DFT results

A (0 0 1) slab of CsNaTe (P4/nmm) was studied in HSE06, as a correction to r2SCAN+rVV10, where its HSE06 ionisation potential (IP) equals 3.21 eV and its E$_{vac}$ − E$_{CBM}$ (HSE06, most stable face) equals 0.11 eV. Within r2SCAN, Th3N4 (R-3m) is found to have an average volume per atom of 17.0 Å³/atom. As measured, it has a volume of 16.96 Å³/atom (diffraction). Within HSE06, ordered Mg$_{0.75}$Zn$_{0.25}$Se (Pmn2$_{1}$) is found to have a formation energy from the elements of -1.27 eV/atom. Within r2SCAN, Y$_{2}$Rh$_{3}$Ga (R$\bar{3}$m) is found to have a formation energy from the elements of -0.90 eV/atom.